trigonal Ga3AsSb2 (space group P-3m1, No. 164); DFT (r2SCAN); volume 22.1 Å³ per atom
CdAl4Sb4Se (space group R3m); DFT (PBEsol); hole mass (harmonic mean over directions) 0.186 m_e
tetragonal silicon disulfide, biaxial ε_∥ = +0.8%, (100) plane; sX-LDA; calculated band gap 3.76 eV
orthorhombic YSF (yttrium fluorosulfide) (space group Pnma, No. 62), (001) biaxial strain, ε_∥ = -3%, ε_⊥ = 0; r2SCAN+D3(BJ); static permittivity 10.6
monoclinic TeO2 (tellurium dioxide) (space group C2, No. 5); SevenNet-0 (machine-learned potential); volume 16.2 Å³ per atom [observed: TeO2 (P41212): volume 14.70 Å³/atom (diffraction)]
tetragonal ZnCaSi3 (space group I4mm, No. 107); r2SCAN+SOC; volume 18.3 Å³ per atom
tetragonal RbPN2 (space group I4/mcm, No. 140); PET-OMat-S+D3(BJ) (machine-learned potential); energy of formation 0.00 eV per atom
tetragonal BeMgGe2As4 (space group I-4, No. 82), in the unit cell of MgBeGe2P4; DFT (LDA); calculated band gap 0.72 eV
In2Sc3N5 (space group C2/m); hybrid DFT (HSE06); calculated band gap 2.30 eV
MoZn3 (space group Pmm2); DFT (r2SCAN); density of states within about 0.2 eV of the Fermi level 0.342 states/eV per atom; mean Fermi velocity 4.383 10⁵ m/s; Drude plasma energy (mean over directions) 3.792 eV; resistivity times mean free path, ρλ (mean over directions) 17.95 10⁻¹⁶ Ω m²
orthorhombic Bi2CdSr2 (space group Cmc21, No. 36); LAK; calculated smallest direct gap 0.370 eV
trigonal Hg3Cd3S4Se2 (space group P3m1, No. 156); TASK; mean electron mass 0.11 electron masses
orthorhombic Al3PtWTi (space group Amm2, No. 38), under uniaxial strain of -2% in the [010] direction; DFT (PBEsol); volume 14.8 Å³ per atom
cubic perovskite cesium calcium chloride; PBEsol+D3(BJ); calculated smallest direct gap 5.618 eV
triclinic GaSe2 (space group P1, No. 1); DFT (r2SCAN); calculated band gap 0.99 eV
tetragonal Cu4Lu4O4SSe3 (space group P4mm, No. 99); DFT (PBEsol); elastic Debye temperature 289.2 K
tetragonal TaNaCs2Se4 (space group I-42m, No. 121); DFT (PBEsol); static permittivity 8.2
ε-Hf3N2; DFT (r2SCAN); resistivity at 300 K 29.0 μΩ cm
monoclinic Hg4CdSe4Te (space group Cm, No. 8); HISS; calculated smallest direct gap 0.355 eV
orthorhombic Ga4P2AsSb (space group Pmm2, No. 25); DFT (PBEsol); shear modulus (Hill average) 43.38 GPa; Young's modulus (Hill average) 108.0 GPa; Poisson's ratio (Hill average) 0.245; Vickers hardness (empirical estimate) 6.551 GPa; longitudinal speed of sound in a polycrystal 5.107 km/s; transverse speed of sound in a polycrystal 2.967 km/s
CsRbSrSe2O8 (space group R3m); DFT (LDA) (remark: doubtful: it includes the strain energy of another functional's geometry); energy of formation -1.84 eV per atom
trigonal VTa4CN4 (space group P3m1, No. 156); DFT (PBEsol); volume 10.3 Å³ per atom
hexagonal Al5Ru3 (space group P-6m2, No. 187); DFT (PBEsol); bulk modulus 149 GPa
triclinic GaPOSe3 (space group P1, No. 1); r2SCAN+D3(BJ); mean electronic relative permittivity 5.285; long-wavelength refractive index (mean over directions) 2.299